First-principles data

Within r2SCAN meta-GGA, GeSe2 (110) (space group I-42d, no. 122) is found to have a surface energy σ of 0.37 J/m2.
BiLuO3 (space group R3c, no. 161) was studied in DD-r²SCANH with spin-orbit coupling, where its calculated electronic band gap equals 4.43 eV.
Sc2Si4Ti3 (space group P21/c, no. 14) (pH: 7) was studied in a Pourbaix diagram (r²SCAN, with tabulated energies of ions and oxides), where its aqueous decomposition free energy ΔG_pbx at 1.23 V and pH 7 equals 8.33 eV per atom, its mole fraction of constituent elements other than O and H leached or evolved as gas at 1.23 V, pH 7 equals 39 % and its volume ratio of oxygen-containing solid products to the parent phase at pH 7 and 1.23 V equals 1.2.
H3NaNi2O10S2 (space group C2/m, no. 12) was studied in Boltzmann equation in r²SCAN+U, where its average frequency-normalised phonon broadening at 300 K from r2SCAN+U Boltzmann transport calculations equals 20 %.
Within r2SCAN meta-GGA, Ag2HfTe3 (space group C2/m, no. 12) is found to have a total magnetic moment per atom of 0.00 μ_B/atom.
AsSbSnZn (space group Cc, no. 9) was studied in r²SCAN+rVV10, where its lattice contribution to the thermal conductivity at 300 K, maximized over direction (Boltzmann equation, r2SCAN functional) equals 12.72 W/(m K).
MoO6Sc2 (space group P321, no. 150) was studied in PBE0, where its calculated electronic band gap equals 4.53 eV.
Ga2GeTe (space group I-42d, no. 122) was studied in Boltzmann equation in r²SCAN+rVV10, where its ratio of coherence conductivity κc to total lattice thermal conductivity κL at 300 K (BTE with the r2SCAN functional) equals 1.39 %, its ratio of maximum to minimum directional lattice thermal conductivity at 300 K from the Boltzmann transport equation with the r2SCAN functional equals 1.16, its lowest principal lattice thermal conductivity at 300 K from the phonon Boltzmann equation with r2SCAN force constants equals 9.57 W/(m K), its average phonon linewidth-to-frequency ratio at 300 K from the Boltzmann transport equation with r2SCAN equals 0.90 % and its average lattice thermal conductivity at 300 K (r2SCAN+rVV10) equals 10.56 W/(m K).
ordered Mg2Ge0.5Si0.5 (space group R-3m, no. 166) was studied in r²SCAN+rVV10, where its volume equals 21.2 Å^3/atom.
Within r²SCAN+rVV10, BrSb2Te (space group R-3m, no. 166) is found to have a ρ_calc of 5.64 g cm⁻³, an E_compound − E_competing phases of 25 meV atom⁻¹ and a cohesive energy Ec of 2.66 eV per atom.
Within r²SCAN+rVV10, AlICl2 (space group C2/m) is found to have a formation energy per atom of -1.42 eV per atom.
Within r2SCAN meta-GGA, B2Co9Ge4 (110) (space group I-42m, no. 121) is found to have an electron work function of 4.84 eV.
Within r2SCAN meta-GGA, Rb2TeO3 (space group C2/m) is found to have a ρ_calc of 4.10 g cm⁻³, an E_compound − E_competing phases of 11 meV atom⁻¹ and a cohesive energy Ec of 3.65 eV per atom.
CaCoNdO4 (110) (space group I4mm, no. 107) (non-spin-polarized) was studied in r²SCAN+U (remark: may be polar), where its surface energy σ equals 2.45 J/m2.
Fe13Si2 (1-21) (space group P-1, no. 2) was studied in r2SCAN meta-GGA, where its electron work function equals 4.77 eV.
AgBr2 (space group P-1, no. 2) was studied in r²SCAN+rVV10, where its volume equals 27.1 Å^3/atom.
Within r2SCAN meta-GGA, C4CdO4 (space group I4/mcm, no. 140) is found to have a formation energy per atom of -0.66 eV per atom.
Within r²SCAN+rVV10, InY2 (10-10) (space group P63/mmc, no. 194) is found to have a surface energy σ of 1.29 J/m2.
As2CoO6 (space group P-31m, no. 162) was studied in r²SCAN+U, where its MFP above which phonons contribute half of κL at 300 K from the Boltzmann transport equation with r²SCAN+U equals 50.1 nm, its relative weight of four-phonon processes in the scattering of heat-conducting phonons at 300 K (r2SCAN+U Boltzmann transport) equals 4.5 % and its proportion of r2SCAN+U κ_lat remaining with grain-boundary scattering in 50 nm grains at 300 K equals 49.1 %.
Within r²SCAN+rVV10, rocksalt MgSe is found to have a volume of 20.3 Å^3/atom.
Within r²SCAN+U, SnVO4 (space group I41md) (temperature: 300) is found to have a relative weight of four-phonon processes in the scattering of heat-conducting phonons at 300 K (r2SCAN+U Boltzmann transport) of 16.4 % and a MFP above which phonons contribute half of κL at 300 K from the Boltzmann transport equation with r²SCAN+U of 13.1 nm.
Within r2SCAN meta-GGA, N2SiZn (space group Pmc21, no. 26) is found to have a calculated electronic band gap of 3.23 eV.
Within r²SCAN+rVV10, AlGe2La2 (space group C2/c, no. 15) is found to have a largest atom-resolved magnetic moment of 0.12 μ_B, a μ_0M_s of 0.06 T, a Fermi-level spin polarization magnitude of 9 % and an energy by which FM order is favored over the best competing order of 7 meV per magnetic atom.
The (221) surface of Mg6Pd (space group Cmcm) was studied in r2SCAN meta-GGA, where its electron work function equals 3.69 eV.